Calculations on Na$_{2}$ScGaS$_{4}$ (space group I$\bar{4}$, #82) with PBEsol yield an electron effective mass m* of 0.86 m0.
Calculations on RbLiBr$_{2}$ (space group R$\bar{3}$m, #166) with r²SCAN0+SOC yield a V/N of 29.6 Å3/atom. Measurements on RbLiBr2 (Cmcm) find a volume of 31.56 Å³/atom (diffraction).
With AM05, we obtain for Ba2BiTaO6 (space group R-3) a relative permittivity ε$_{r}$ (electronic contribution, averaged over directions) of 5.621, a long-wavelength refractive index n$_{∞}$ averaged over polarisation directions of 2.371 and a birefringence Δn (n$_{e}$ − n$_{o}$) of -0.022.
Calculations on CrVO4-type GaPO4 (space group Cmcm) with vdW-DF-C09 yield a V/N of 10.3 Å3/atom. Experimentally, GaPO4 (P3121) has a volume of 12.60 Å³/atom (173 K, diffraction).
With HSE06, we obtain for Rb$_{2}$BiIO$_{6}$ (space group Fm$\bar{3}$m, #225) a volumetric mass density of 6.646 g/cm3, a nearest-neighbor distance averaged over all atoms of 2.151 Å, a length of lattice vector a of 8.446 Å and a mean distance between the rubidium site and the 12 closest atoms of 2.995 Å.
With HISS, we obtain for NaRhS$_{2}$ (space group R$\bar{3}$m, #166) a softest optical mode frequency at q = 0 (negative if unstable) of 127.4 cm⁻¹.
With DSH, we obtain for Ga$_{2}$TeS (space group P6$_{3}$mc, #186) (+2.4% biaxial strain in the (0001) plane, other dimensions held) a calculated E$_{gap}$ of 1.75 eV.
With r2SCAN, we obtain for BeMg3Te4 (space group I-42m) a static ε$_{r}$ of 7.8.
With PET-OMat-S (machine-learned potential), we obtain for Ta2RhRu (space group P4/mmm) a ΔH$_{f}$ of -0.36 eV per atom.
Calculations on Hf$_{3}$Ru$_{6}$In$_{2}$Ga (space group Immm, #71) with optB88-vdW (remark: doubtful: it includes the strain energy of another functional's geometry) yield an enthalpy of mixing ΔH$_{mix}$ from the Fm$\bar{3}$m end members HfRu$_{2}$In and HfRu$_{2}$Ga of 5.853 meV per atom.
With AM05, we obtain for Tl$_{2}$PbI$_{2}$Cl$_{2}$ (space group Cm, #8) an electron effective mass m* of 0.62 m0.
With PET-OMat-S (machine-learned potential), we obtain for FeCo$_{2}$Ga (space group Fm$\bar{3}$m, #225) (remark: without LO-TO splitting) an ω$_{max}$(Γ) of 252 cm⁻¹.
With r2SCAN, we obtain for Cs5K3S2Se2 (space group Cm) (-2.4% uniaxial strain along [100]) a calculated E$_{gap}$ of 2.29 eV.
Calculations on FrCs$_{2}$I$_{3}$Cl$_{6}$ (space group C2/m, #12) with r²SCAN+D4 (remark: doubtful: it includes the strain energy of another functional's geometry) yield a ΔH$_{f}$ of -1.44 eV per atom.
Calculations on CdSnN2 (space group R-3m) with AM05 yield a V/N of 12.7 Å3/atom.
With evGW@r²SCAN, we obtain for RbBaAs (space group P6$_{3}$/mmc, #194) (on the lattice of KBaAs) a calculated E$_{gap}$ of 1.52 eV.
Calculations on sodium azide (space group I4/mcm, #140) with LDA yield a hole conductivity effective mass (directional harmonic mean) of 1.487 m0, a G$_{Hill}$ of 24.31 GPa, an aggregate Young's modulus Y (VRH) of 61.27 GPa, a C$_{11}$ of 91.16 GPa and a C$_{12}$ of 48.54 GPa.
Calculations on lutetium niobate (space group Cmc2$_{1}$, #36) with PBEsol yield a static ε$_{r}$ of 30.4. When LuNbO4 (C2/c) is measured, the static permittivity is 17.4 (ceramic, microwave frequency (GHz)).
Calculations on Ba$_{2}$YSbO$_{6}$ (space group R$\bar{3}$, #148) with PBEsol (remark: without LO-TO splitting) yield an ω$_{max}$(Γ) of 748 cm⁻¹.
Calculations on Cd$_{3}$HgZn$_{2}$Te$_{6}$ (space group Cm, #8) with r2SCAN yield a V/N of 32.9 Å3/atom.
With r2SCAN, we obtain for MgSnP$_{2}$O$_{8}$ (space group C2/m, #12) (-1% biaxial strain in the (100) plane) (remark: without LO-TO splitting) an ω$_{max}$(Γ) of 1252 cm⁻¹.
With r²SCAN+D3(BJ)-ATM, we obtain for CdZrZnSn (space group Pmmm, #47) a ΔH$_{f}$ of -0.30 eV per atom.
With TASK, we obtain for MgInAlTe$_{4}$ (space group I$\bar{4}$, #82) (+2% uniaxial strain along [100]) a calculated minimum direct band gap of 2.642 eV.
With MS0, we obtain for La$_{2}$InSi$_{2}$ (space group Immm, #71) a N(E) within ~0.2 eV of E$_{F}$ of 0.588 states/eV per atom.
Calculations on boron monosulfide (space group Fmm2, #42) (on the lattice of BSe) with HSE06+D3 yield a softest optical mode frequency at q = 0 (negative if unstable) of 193.1 cm⁻¹.
With WC, we obtain for gallium vanadate (space group C2/m, #12) (remark: doubtful) an electron effective mass m* of 1.79 m0.
Calculations on V$_{6}$ZnAu (space group Pm$\bar{3}$, #200) with PBEsol yield a calculated E$_{gap}$ of 0.00 eV.
With r2SCAN, we obtain for La$_{2}$Pt (space group I4/mcm, #140) a basal-plane resistivity due to electron-phonon scattering at 300 K of 105.5 micro-ohm cm, an e-ph resistivity at 300 K (I ∥ c) of 48.98 micro-ohm cm, an electron-phonon coupling parameter of 0.947 and an electron MFP at 300 K of 2.389 nm.
With PBEsol, we obtain for Ag$_{2}$PtF$_{6}$ (space group R$\bar{3}$, #148) an electron effective mass m* of 0.56 m0.
Calculations on VNbCN (space group I4$_{1}$md, #109) with LDA yield a N(E) within ~0.2 eV of E$_{F}$ of 0.660 states/eV per atom.
With QSGW, we obtain for Cd$_{2}$YBiO$_{6}$ (space group R3, #146) a calculated minimum direct band gap of 3.472 eV.
With rVV10, we obtain for Al$_{3}$VO$_{4}$Cl$_{4}$ (space group Fmm2, #42) a V/N of 15.5 Å3/atom.